MnReRh4Al6 (space group I4/mmm) was studied in r2SCAN, where its magnetization M equals 0.28 μ_B/atom.
Within r2SCAN+rVV10, RhCo4 (space group R-3m) is found to have a magnetization M of 1.64 μ_B/atom.
Ni2Co3Pd (space group P-6m2) (biaxial ε∥ = -1.5%, (11-20) plane) was studied in LDA+SOC, where its magnetization M equals 1.11 μ_B/atom.
CoWF6 (space group R-3) was studied in LDA, where its magnetization M equals 0.12 μ_B/atom.
Ta2CrCo (space group Fm-3m) (same cell size and shape as Ta2CrRu) was studied in r2SCAN+SOC, where its magnetization M equals 0.28 μ_B/atom.
Within OFR2, Co2Si (space group Fm-3m) (+2% equibiaxial strain in (001), other strain components zero) is found to have a magnetization M of 0.16 μ_B/atom.
In the lab, Co0.75Mn0.25 (alloy, Fm-3m) shows a saturation moment per atom of 0.5 μB (magnetisation). MnCo3 (space group Pm-3m) was studied in r2SCAN, where its magnetization M equals 2.25 μ_B/atom.
Co4CuAgAl2 (space group Cmmm) (+4.5% biaxial strain in the (001) plane, other dimensions held) was studied in PBEsol, where its magnetization M equals 0.58 μ_B/atom.